DFT results

Crystal & Symmetry & Functional & Bulk modulus [GPa] & experiment \\
\hline
rock-salt CaTe & Fm-3m & BEEF-vdW & 35 & bulk modulus = 42 GPa (NaCl type, mean cation polyhedral modulus, equals crystal's by symmetry) \\
hcp Cd & P63/mmc & revPBE+D3, Reuss's bound, as under hydrostatic pressure & 55 & bulk modulus = 48 GPa (polycrystal) \\
hemimorphite (Zn$_{4}$Si$_{2}$O$_{7}$(OH)$_{2}$·H$_{2}$O) & - & BLYP & 75 & bulk modulus = 74.2 GPa (hemimorphite, single crystal, 298 K, adiabatic, Hashin-Shtrikman average from single-crystal moduli, Brillouin spectroscopy) \\
baryte (BaO$_{4}$S) & - & DFT (PBEsol) & 58 & bulk modulus = 58.6 GPa (barite-type orthorhombic, powder, 300 K, high-pressure x-ray diffraction) \\
Ca$_{3}$Fe$_{2}$O$_{12}$Si$_{3}$ & Ia-3d & revPBE & 125 & bulk modulus = 159 GPa (garnet, 300 K, natural sample, K' fixed at 4, high-pressure compression) \\
C15 TaV$_{2}$ & - & r2SCAN meta-GGA & 208 & bulk modulus = 200 GPa (C15, at low temperatures) \\
matlockite-type BrFPb & - & vdW-DF2 & 33 & - \\
cubic perovskite KNbO$_{3}$ & - & HSEsol & 213 & KNbO3 (orthorhombic, Amm2): bulk modulus = 143 GPa (300 K, isothermal, Murnaghan fit to 12 GPa, high-pressure X-ray diffraction) \\
Be$_{4}$H$_{2}$O$_{9}$Si$_{2}$ & Cmc2$_{1}$ & PBEsol, Reuss's bound, as under hydrostatic pressure & 64 & bulk modulus = 72 GPa (bertrandite, high-pressure X-ray diffraction) \\
perovskite GeO$_{3}$Sr & - & rev-vdW-DF2 & 171 & bulk modulus = 194 GPa (powder X-ray diffraction in a diamond anvil cell) \\
HgIn$_{2}$Te$_{4}$ & I-42m & optB88-vdW & 27 & bulk modulus = 29.9 GPa (defect stannite, single crystal, 77 K or room temperature, ultrasonic pulse superposition) \\
zircon-type LuO$_{4}$P & - & RPBE & 123 & bulk modulus = 169.3 GPa (Hill average of elastic constants measured by Brillouin scattering) \\